When SrPdBi<sub>2</sub>O<sub>6</sub> (R3, #146) is calculated with r²SCAN, the static dielectric constant is 50.0.
When MgZn2SeTeS (Cm) is calculated with r²SCAN, the elastic Debye temperature is 264.9 K.
When W<sub>2</sub>IrRh (P4/mmm, #123) is calculated with WC, the density of states within about 0.2 eV of the Fermi level is 0.482 states/eV per atom and the mean Fermi velocity is 6.767 10⁵ m/s.
We ran HSE on PbCdSTe (P3m1, #156) and found that its theoretical smallest direct gap is 1.720 eV.
When In<sub>4</sub>B<sub>3</sub>Sb<sub>3</sub>As<sub>4</sub> (R3m, #160) is calculated with GGA-PBEsol, the volume is 22.6 Å³/atom.
We ran rSCAN on Sr3SSe2 (P-3m1) and found that its volume is 29.7 Å³/atom.
When Zr<sub>2</sub>Ga (I4/mmm, #139) is calculated with HSE, the density of states within about 0.2 eV of the Fermi level is 0.540 states/eV per atom and the mean Fermi velocity is 5.041 10⁵ m/s.
When Ag<sub>2</sub>InGaO<sub>4</sub> (P-6m2, #187) is calculated with r²SCAN (remark: doubtful), the lattice thermal conductivity along the c axis at 300 K is 13.34 W/(m K).
When BaIrNiCu (R3m, #160) ((0001) in-plane biaxial strain of +1.6%) is calculated with PET-OMat-S (machine-learned potential) (remark: without LO-TO splitting), the highest zone-center phonon frequency is 211 cm-1.
In experiments on Si0.75Ge0.25 (diamond-type random alloy, Fd-3m), the highest zone-centre phonon is 502 cm⁻¹ (film, 300 K, Raman scattering). We ran r²SCAN on GeSi<sub>3</sub> (P3m1, #156) (2 GPa) (remark: without LO-TO splitting) and found that its highest zone-center phonon frequency is 510 cm-1.
When ScAlN2 (I41/amd) (+0.75% biaxial strain in the (001) plane) is calculated with PET-OMAD-S (machine-learned potential), the volume is 10.0 Å³/atom.
We ran r²SCAN on K2NaAgO2 (P-4m2) (remark: doubtful) and found that its static dielectric constant is 18.2.
We ran SG4 on Y3LuGa2B2 (Cm) and found that its volume is 19.2 Å³/atom.
When Ta<sub>4</sub>Cr (I4/m, #87) is calculated with r²SCAN (remark: without LO-TO splitting), the highest zone-center phonon frequency is 226 cm-1.
When silicon monoselenide (SiSe) (Cmc2<sub>1</sub>, #36) is calculated with rev-vdW-DF2, the theoretical smallest direct gap is 0.744 eV.
We ran BLYP on Cr<sub>2</sub>SiMoC<sub>4</sub> (P3m1, #156) and found that its theoretical band gap is 0.00 eV.